[PW91] Co2Ge (P63/mmc), at 16 GPa: DOS within ~0.2 eV of EF = 0.921 states/eV per atom
[r²SCAN+rVV10] fluorite-type SnO2: Voigt-Reuss-Hill Poisson ratio ν_VRH = 0.360; vs experiment: SnO2 (P42/mnm): Poisson's ratio = 0.29 (single crystal, Voigt-Reuss-Hill average of ultrasonic elastic constants)
[LDA] Al5 Co1 Mo1 Ti1 (P4/mmm, #123), under uniaxial strain of +0.5% in the [100] direction: DOS within ~0.2 eV of EF = 0.729 states/eV per atom, strain energy = 0.052 meV atom⁻¹, uniaxial tensile stress (negative in compression) = 0.287 GPa
[GFN1-xTB (tight binding)] CuAu-type GaInP2: volume per atom = 24.1 A^3/atom